Computed values

Ni2AuSn2 in P3m1, no. 156, at 12 GPa by r2SCAN → calculated band gap 0.0 eV
LaYO3 (lanthanum yttrium oxide) in R-3, no. 148 by r2SCAN → calculated band gap 4.5 eV
Y3AsS2 in P-3m1, no. 164, on the lattice of Sc3AsS2 by HSE06 → calculated band gap 0.0 eV
K2PbGeBr6 in R3, no. 146, at 3 GPa by HSE06 → calculated band gap 2.4 eV
Ga7P5As2 in R3m, on the lattice of In7P5As2 by HSE06 → calculated band gap 0.2 eV
RbInPH in P63mc, no. 186 by HSE06 → calculated band gap 2.1 eV
AlTaO4 (aluminium tantalate) in P2/c, no. 13 by DD-RSH-CAM → calculated band gap 6.7 eV
CuAu-ordered copper indium sulfide in P-4m2, no. 115, +3% biaxial strain in the (110) plane, other dimensions held by revTPSS → calculated band gap 0.0 eV; vs experimental value: unstrained CuInS2 (chalcopyrite, I-42d): band gap 1.5 eV (298 K)
Pd2AuZn3 in P4/mmm, no. 123, +1.5% biaxial strain in the (001) plane by HSE06 → calculated band gap 0.0 eV
LuInAl2O6 in P-3m1, no. 164 by LDA → calculated band gap 2.6 eV
Ti3Pt4 in I4/mmm, no. 139 by r2SCAN → calculated band gap 0.0 eV
ZrCu2Cd in Fm-3m by WC → calculated band gap 0.0 eV
ordered Mg0.25Zn0.75S in Amm2, no. 38 by HSE06 → calculated band gap 3.6 eV; vs experimental value: Mg0.25Zn0.75S (alloy, P63mc): band gap 3.95 eV (film, 300 K, optical transmission)
CaPbTeBr2 in P2/m, no. 10 by HSE06 → calculated band gap 2.6 eV
Ti2NbTe2 in I4/mmm, no. 139 by HSE06+D3(BJ) → calculated band gap 0.0 eV
Hf2GeS4Se2 in Cm, -1.5% uniaxial strain along [010], other dimensions held by rVV10 (remark: doubtful: the gap is so narrow that the bands may be crossed or inverted) → calculated band gap 0.1 eV